Calculated properties

HSE06@PBE predicts that ordered Cd0.75Zn0.25S0.5Se0.5 (Pm) has a calculated minimum vertical band gap of 1.450 eV.
HSE06@PBE predicts that Na5LiSe3 (P-62m) (P = 2 GPa) has a calculated minimum vertical band gap of 1.789 eV.
PW91 gives defect chalcopyrite CdGa2Te4 ((100) plane strained biaxially by +2%) a calculated minimum vertical band gap of 1.059 eV.
Measurements on SiC (3C, F-43m) find a smallest direct gap of 6.0 eV (298 K). DFT-PBE predicts that 21R-SiC (R3m) has a calculated minimum vertical band gap of 2.948 eV.
WC predicts that Li2AgAlN2 (Pmn2_1) has a calculated minimum vertical band gap of 0.380 eV.
DFT-r2SCAN predicts that InGa2P3 (P3m1) has a calculated minimum vertical band gap of 1.407 eV.
r²SCAN+D3(BJ) predicts that GeSSe (P2_1/m) (remark: doubtful: the gap is so narrow that the bands may be crossed or inverted) has a calculated minimum vertical band gap of 0.424 eV.
DFT-PBE predicts that InBP2 (P-4m2) has a calculated minimum vertical band gap of 0.494 eV.
When BN (hexagonal (layered), P63/mmc) is measured, the smallest direct gap is 6.42 eV (film, 300 K, photocurrent excitation spectroscopy). DFT-r2SCAN predicts that BN (Fm-3m) has a calculated minimum vertical band gap of 6.475 eV.
DFT (LDA) predicts that PbCdSe2 (R-3m) (+3% biaxial strain in the (0001) plane) has a calculated minimum vertical band gap of 0.299 eV.
As measured, NaInO2 (R-3m) has a band gap of 3.9 eV (powder). RPBE gives NaInO2 (R-3m) a calculated minimum vertical band gap of 2.302 eV.
DFT-PBE predicts that MgZnSe2 (P3m1) has a calculated minimum vertical band gap of 1.552 eV.
GLLB-SC predicts that ordered Ga0.25Al0.75Sb (Cm) has a calculated minimum vertical band gap of 1.423 eV.
HSE06@PBE predicts that YLuO3 (P-3m1) ((0001) plane strained biaxially by -0.5%) has a calculated minimum vertical band gap of 6.274 eV.
In the lab, SbNbO4 (Pna21) shows a band gap of 3.12 eV (powder). HSE06@PBE gives SbNbO4 (P-1) a calculated minimum vertical band gap of 3.710 eV.
HSE06@PBE gives Na3TaNb2O9 (Cmmm) a calculated minimum vertical band gap of 3.969 eV.